{"compound": "Li4 Mg4 Si3", "space_group": "#71", "method": "r2SCAN", "theoretical E_gap [eV]": 0.2}
{"compound": "Ag1 Hg1 I6 Sc1", "space_group": "#149", "method": "HSE06", "theoretical E_gap [eV]": 1.8}
{"compound": "Hg3AsSe4Br", "space_group": "P63mc", "method": "HSE06+D3", "theoretical E_gap [eV]": 1.9, "measured": "optical gap 2.1 eV (taken as an indirect gap, at an unstated temperature, from a Tauc plot of absorption, on a single crystal)"}
{"compound": "O3 Se1 Tl2", "space_group": "#147", "method": "DD-r2SCANH with spin-orbit coupling", "theoretical E_gap [eV]": 3.6}
{"compound": "Al2 As2 O7 Rb2", "space_group": "#164", "method": "HSE06", "theoretical E_gap [eV]": 5.7}
{"compound": "defect chalcopyrite HgGa2S4", "space_group": "I-4", "method": "HSE06", "theoretical E_gap [eV]": 2.7, "measured": "band gap 2.84 eV (defect chalcopyrite, 298 K)"}
{"compound": "antiperovskite Li3HSe", "method": "HSE06", "theoretical E_gap [eV]": 4.5}
{"compound": "Al1 La1 O6 Sn1 Sr1", "space_group": "#146", "method": "HSE06", "theoretical E_gap [eV]": 5.4}